First-principles data

InPt2Ti2Sb (I-42d), (001)-plane biaxial strain: +2.4% by HSE => calculated band gap 1.15 eV
Cr6CSe2 (C2/m), on the lattice of Ti6CSe2 by HSE (remark: doubtful) => calculated band gap 0.00 eV
Hg2Zn5S7 (I-4m2), -2% biaxial strain in the (001) plane by N12 => calculated band gap 1.01 eV
GaAlCd2Ti2Hf2 (Pmm2) by HSE => calculated band gap 0.00 eV
ZrIr2Au (P4/mmm), +2% uniaxial strain along [001], other dimensions held by r²SCAN => calculated band gap 0.00 eV
CrTa2Ba3O9 (P-3m1), uniaxial strain ε = -1% along [0001] by HSE => calculated band gap 0.00 eV
Hf2Pt2Se7Te (P3m1) by LDA => calculated band gap 0.00 eV
C10H6S2 (P-1) by r2SCAN+D3(BJ) => calculated band gap 2.59 eV
Hg7S2Se2Te3 (R3m) by HSE => calculated band gap 0.00 eV
Pb2FeHfO6 (Fm-3m) by TM => calculated band gap 0.00 eV
Rh8Co (I4/mmm), at 8 GPa by r²SCAN => calculated band gap 0.00 eV
PbHfO3 (lead hafnium oxide) (P63/mmc) by GGA-PBEsol => calculated band gap 2.95 eV; vs experiment: PbHfO3 (perovskite, Pbam): band gap = 3.4 eV (optical measurement)